First-principles data

[SevenNet-0 (machine-learned potential)] AgLiO (P4/mmm, tetragonal) (remark: without LO-TO splitting): highest zone-center phonon = 532 cm⁻¹
[optB88-vdW] Ta5NbC3 (Cm, monoclinic): density of states within about 0.2 eV of the Fermi level = 0.246 states/eV per atom
[GFN1-xTB (tight binding)] 3R-MoSe2, (0001) in-plane biaxial strain of +1.5% (remark: doubtful: it relaxed to a cell whose proportions differ from the given one's by over 8%): volume = 21 Å³ per atom
[PET-OMat-S (machine-learned potential)] Si3C2Ge (P3m1, trigonal): formation energy = 0.2 eV per atom
[Stillinger-Weber (force field)] HgZnSSe (Pmm2, orthorhombic): shear modulus (Hill average) = 26.93 GPa, Young's modulus (Hill average) = 71.55 GPa, Poisson's ratio (Hill average) = 0.328, longitudinal speed of sound in a polycrystal = 4.015 km/s, transverse speed of sound in a polycrystal = 2.029 km/s, elastic Debye temperature = 235.0 K
[LDA] Sn2PbSeTe2 (P3m1) (remark: doubtful: the gap is so narrow that the bands may be crossed or inverted): theoretical smallest direct gap = 0.148 eV
[PBE] CoCu3Al5 (P2/m, monoclinic): magnetic moment = 0.1 μB per atom
[r2SCAN] NaH (Fm-3m): static dielectric constant = 9
[LDA] TaMoN2 (P4/mmm, tetragonal): lowest optical phonon at the zone centre (negative if imaginary) = -330.1 cm⁻¹
[Stillinger-Weber (force field)] Cd2ZnTe3 (I-4m2, tetragonal), -3% biaxial strain parallel to (001), zero out-of-plane strain: energy relative to the unstrained cell = 19.79 meV/atom, mean in-plane stress, positive in tension = -3.449 GPa
[PET-OMAD-S (machine-learned potential)] PtAgCu2 (P4/mmm): formation energy = 0.0 eV per atom
[mBJ] NbAs (I4_1md, tetragonal): theoretical band gap = 0.0 eV; vs experimental value: band gap = 0 eV (metallic, no gap)
[PBEsol] CdMnCl4, sheet, +3.6% biaxial strain in its plane: largest spin moment on one atom = 4.341 μB, energy relative to the unstrained cell = 11.56 meV/atom, mean in-plane stress, positive in tension = 1.406 N/m
[TPSS] ZrTi3O8 (P2/m, monoclinic) (remark: doubtful: it includes the strain energy of another functional's geometry): formation energy = -3.1 eV per atom
[PBEsol] Bi2S3, two-dimensional (2D) nanosheet: electron effective mass = 0.25 electron masses
[GFN1-xTB (tight binding)] Ga4PAs2Sb (I-42m): volume = 25 Å³ per atom
[LDA] TaNbC2 (R-3m): formation energy = -0.7 eV per atom
[SevenNet-l3i5 (machine-learned potential)] YSc2N3 (Immm), +1% uniaxial strain along [100], other dimensions held: lowest optical phonon at the zone centre (negative if imaginary) = 175.7 cm⁻¹
[PBE] K2InNiP2 (Cmce, orthorhombic): formation energy = -0.3 eV per atom
[rVV10] MgGe2HfO5 (P3m1, trigonal): electron effective mass = 0.65 electron masses
[r2SCAN+rVV10] ScLaBiRuO6 (R3, rhombohedral): magnetic moment = 0.1 μB per atom
[PBE] CuSi4 (Ccce, orthorhombic): density of states within about 0.4 eV of the Fermi level = 0.313 states/eV per atom
[WC] ZrWTi2C4 (R-3m, rhombohedral), (0001) in-plane biaxial strain of +3%: theoretical band gap = 0.0 eV
[PBEsol] TaVCN (P-6, hexagonal): density of states within about 0.4 eV of the Fermi level = 0.417 states/eV per atom
[PET-OMat-S (machine-learned potential)] FeMn3 (Pm-3m, cubic): shear modulus (Hill average) = 80.68 GPa, Young's modulus (Hill average) = 210.2 GPa, elastic constant C11 = 227.8 GPa, elastic constant C12 = 152.1 GPa, elastic constant C44 = 133.1 GPa, Poisson's ratio (Hill average) = 0.302
[MACE-MPA-0 (machine-learned potential)] Sr2MgWO6 (Fm-3m, cubic): volume = 13 Å³ per atom
[PBEsol] CoMg (P-6m2, hexagonal): density = 4.981 g/cm³, mean distance to the nearest neighbour = 2.653 Å, lattice constant a = 2.744 Å, lattice constant c = 4.257 Å, mean distance from the Mg site to its 12 nearest neighbours = 2.698 Å
[PBE0] InGaScAlO6 (Cm, monoclinic), (001) in-plane biaxial strain of +2.4%: theoretical band gap = 5.0 eV
[PBE+U] Sr2Eu3Ge10 (P-3m1, trigonal): formation energy = -0.5 eV per atom
[SevenNet-0 (machine-learned potential)] Cu: volume = 12 Å³ per atom; vs experimental value: volume = 11.81 Å³/atom (diffraction)
[TASK] cubic SrTiO3 (Pm-3m, cubic), at 1.5 gigapascals (remark: doubtful): hole mass (harmonic mean over directions) = 1.179 m_e
[PET-MAD-S 1.6 (machine-learned potential)] Lu2YSc3O9 (P3m1, trigonal), +3% biaxial strain parallel to (0001), zero out-of-plane strain: energy relative to the unstrained cell = 26.46 meV/atom, mean in-plane stress, positive in tension = 10.99 GPa